DFT results

[DFT-r2SCAN] Ag4Au4Sn in I4/mmm: mean interband ε2 from 800 to 2500 nm = 44
[DFT-r2SCAN] orthorhombic SrCa₂Ga₃ in Cmmm, orthorhombic: absorption of a small sphere in water (400 to 700 nm) = 25 μm²/μm³, absorption of a small sphere in water (700 to 1350 nm) = 5.5 μm²/μm³
[DFT-HSE06] hexagonal Pr₃WO₆Cl₃ in P6₃/m, hexagonal (remark: 4f levels left out): calculated band gap = 4.5 eV; vs expt.: optical gap 3.34 eV (powder, diffuse reflectance)
[DFT-HSE06] orthorhombic CuNiSnO₄ in Imma, orthorhombic: sizes of the largest moments within atomic spheres (Ni) = 1.69 μB, sizes of the largest moments within atomic spheres (Cu) = 0.75 μB